DFT results

YSeO₃F [P2₁/m, No. 11] by HSE06 → volume per atom 16.8 Å3/atom
NbHfB₃ [Cmcm, No. 63] by r2SCAN+rVV10 → planar-surface α_s 44 %, localized surface plasmon resonance quality factor −ε_1/ε_2 at 633 nm 0.00, R at 633 nm 52 %, variation of reflectance R with polarisation at 633 nm 6 points
LiNbTeO6 [P312] by r2SCAN, of the electrons alone → n 2.001, birefringence Δn 0.454
Ga [Imma, No. 74] by r²SCAN → volume per atom 19.0 Å3/atom [experiment: Ga (Cmcm): volume = 18.63 Å³/atom (220 K, diffraction)]
CH3NH3SnCl3 [Pm] by r2SCAN+rVV10 → E_f -0.67 eV per atom
ZnTl₂Br₄ [Pnma, No. 62] by r2SCAN+rVV10 → E_f -0.99 eV per atom
InBi₂NaO₆ [P2₁, No. 4] by r²SCAN → ρ_calc 7.98 g/cm^3, signed distance to the hull of all other phases (positive above) 30 meV/atom, E_coh per atom 3.91 eV per atom
NbRbO₂ [P6₃/mmc, No. 194] by HSE06, of the electrons alone, at long wavelengths → birefringence Δn 1.111, n 2.850
BeK₄Sb₂ [R3̄m, No. 166] by r²SCAN → highest Γ-point phonon frequency without LO–TO splitting 719 cm^-1, strongest IR peak wavenumber 719 cm^-1, fraction of the total IR intensity in the strongest line 44 %, IR intensity of the strongest mode 453 km/mol per formula unit, volume-normalised total infrared band strength 3.58 km/mol per Å³
Na2Au [I4/mmm] by r2SCAN+rVV10 → magnetization M 0.00 Bohr magnetons per atom
Ti₃La₂O₉ [P3̄c1, No. 165] by r²SCAN → electronic contribution to the dielectric constant 5.92, lowest optical phonon frequency at Γ 57 cm^-1, max. Gamma-point phonon frequency (incl. LO/TO splitting) 861 cm^-1, mean polar phonon frequency 60 cm^-1
ZnMg₃O₄ [Pm3̄m, No. 221] by r²SCAN → magnetization M 0.00 Bohr magnetons per atom
Pd₄Se [P4̄2₁c, No. 114] by r²SCAN → mean absorption cross section per unit volume of a small sphere in water at wavelengths from 700 to 1350 nm 5.5 μm² per μm³, mean absorption cross section per unit volume of a small sphere in water at wavelengths from 400 to 700 nm 17.1 μm² per μm³
ZnSr₂TeO₆ [C2/m, No. 12] by r²SCAN → E_f -2.23 eV per atom
Ni₂LaSb₂ [P4/nmm, No. 129], element: Sb by r2SCAN, with a core hole → site-averaged antimony 3d5/2 XPS binding energy calculated with a core hole 527.79 eV, site-to-site spread in Sb 3d5/2 binding energy (max − min) 0.30 eV
Tl2SnSb2S6 [P-3] by r2SCAN+rVV10 → static relative permittivity 19.7
MgPd2In [Fm-3m] by r²SCAN → planar-surface α_s 24 %, localized surface plasmon resonance quality factor −ε_1/ε_2 at 633 nm 2.22, R at 633 nm 77 %, visible light transmission (VLT) at 10 nm film thickness 61 %, variation of reflectance R with polarisation at 633 nm 0 points, intermediate principal plasma energy normalized to the largest 1
KSnP [R3m] by r2SCAN+rVV10 → E_f -0.46 eV per atom
PSCl [Ama2] by r2SCAN+D4 → volume per atom 27.5 Å3/atom
LiScMg2Sn2 [P-4m2] by r2SCAN+rVV10 → lowest optical phonon frequency at Γ 92 cm^-1, max. Gamma-point phonon frequency (incl. LO/TO splitting) 300 cm^-1
WSe₂ [P6̄m2, No. 187] by r2SCAN+rVV10 → volume per atom 22.6 Å3/atom [experiment: WSe2 (P63/mmc): volume = 20.15 Å³/atom (diffraction)]
Cs2SrPbF6 [Pc] by r²SCAN → volume per atom 21.8 Å3/atom
GaCuGe₂P₄ [Pmm2, No. 25] by HSE06 → E_f -0.20 eV per atom
KLuS2 [R-3m] by r²SCAN → electronic contribution to the dielectric constant 4.53, lowest optical phonon frequency 101 cm^-1, highest phonon frequency 303 cm^-1
TiPN3 [Cc] by DD-r2SCANH → theoretical E_g 3.74 eV
KF [Fm-3m] by r2SCAN+rVV10 → magnetization M 0.00 Bohr magnetons per atom
LiRbO [Pnma, No. 62] by r2SCAN+U → volume per atom 16.9 Å3/atom [experiment: volume = 17.11 Å³/atom (diffraction)]
Sn₂KSbTe₄ [R3̄m, No. 166] by r²SCAN → clamped-ion permittivity ε_∞ computed with the r2SCAN functional 22.57
BaTa3Te3 [P21/m] by a learned potential, on a structure that the potential relaxed and DFT didn't → volume of the MLFF-optimized structure without DFT optimization 26.69 Å3/atom, E_f (MLIP energy and geometry, not DFT-relaxed) -0.757 eV per atom, MLP-predicted formation energy with respect to competing phases for a structure relaxed by the MLP only, without DFT 76 meV/atom
NbTi₂C₃ [P6₃/mmc, No. 194] by a learned potential, which relaxed it where DFT didn't → volume V from ML-potential-only geometry optimization 10.58 Å3/atom, formation energy from geometry optimization with a machine learning interatomic potential alone -0.726 eV per atom, energy above hull after MLIP-only relaxation 143 meV/atom
hexagonal ReB₂ by PBEsol with the coupling to phonons → Sommerfeld coefficient 1.82 mJ/(mol K²)
Li2TiO3 [C2/c] by r2SCAN+U → E_f -2.87 eV per atom [experiment: Li2TiO3 (A): formation enthalpy = -1670.7 kJ/mol, or -2.8859 eV/atom (298 K)]